When tetragonal GaMg₂AgS₄ (I-42m) is calculated with HSE06 hybrid DFT, the total magnetic moment per atom is 0.00 Bohr magnetons per atom.

When monoclinic Bi₄CsSe₇(0 0 1) (C2/m) is calculated with r2SCAN meta-GGA (remark: may be polar), the surface energy γ is 0.26 J/m².

We ran r2SCAN meta-GGA on triclinic Al₈Li₃₁K₈O₃₂ (P1) and found that its shear modulus is 39 GPa and its Young's modulus E is 98 GPa.

When Cs2HfAs2O8 (Pnma) is calculated with r2SCAN meta-GGA, the volumetric mass density is 4.33 g/cm3, the decomposition energy (negative if stable) is 94 meV/atom and the cohesive energy is 4.88 eV per atom.

When rock-salt ZrC (Fm-3m) is calculated with DFT-LDA, the volume is 12.5 Å³ per atom. Measurements on it find a volume of 12.98 Å³/atom (298 K, diffraction).

When rhombohedral CeRb₂Te₃O₁₂ (R-3m) is calculated with r2SCAN meta-GGA, the B0 is 92 GPa.

When Ca2PN3 (Cmce) is calculated with a calculation of effective masses (r2SCAN on HSE06's structure, without spin-orbit coupling), the energy separation between the highest and second-highest valence bands at the VBM k-point is 0.06 eV.

When monoclinic YCsGeS₄ (P2₁) is calculated with r2SCAN meta-GGA, the total magnetic moment per atom is 0.00 Bohr magnetons per atom.

We ran r2SCAN+rVV10 on ScTeSe (Cmcm) and found that its volume is 26.5 Å³ per atom.

We ran HSEsol on rock-salt SnTe (Fm-3m) (no spin) and found that its calculated energy gap is 0.06 eV. In experiments on SnTe (Fm-3m), the band gap is 0.3 eV (0 K).

We ran RPBE on tetragonal Bi₂Ag₂Ca(0 0 1) (P4/nmm) and found that its E_ads(N) from RPBE is 1.71 eV.

We ran the study of adsorption in HSE06 (starting from r2SCAN+rVV10's structures) on trigonal ZnLiNaTe₂(11-20) (P3m1) and found that its CO adsorption energy (HSE06) is -0.29 eV.

When orthorhombic TaTiSi(1 1 1) (Fmmm) is calculated with r2SCAN meta-GGA (remark: on (111), O next to Ti, H to Ta and Ti), the DFT-r2SCAN reaction barrier for H₂O dissociation from the adsorbed molecular precursor is 0.27 eV, the r2SCAN transition-state energy for H₂O dissociation is -0.854 eV and the r2SCAN dissociative adsorption energy of H₂O (adjacent fragments) is -2.48 eV.

We ran r2SCAN meta-GGA on orthorhombic Pt₅Mn₃(1 1 1) (Cmmm) and found that its E_vac − EF is 4.60 eV.

We ran HSE06 (on a learned potential's structures, which DFT didn't relax again where its forces were small, with any size correction from that potential's own relaxations, and in HSE06's lattice) on orthorhombic SnLa₃N₂ (Pmmn) (remark: here with no correction for the supercell's size) and found that its copper interstitial migration energy along the most favorable pathway (HSE06) is 0.318 eV.

When rhombohedral NaAsS₂ (R-3) is calculated with r2SCAN meta-GGA, the formation enthalpy is -0.70 eV per atom.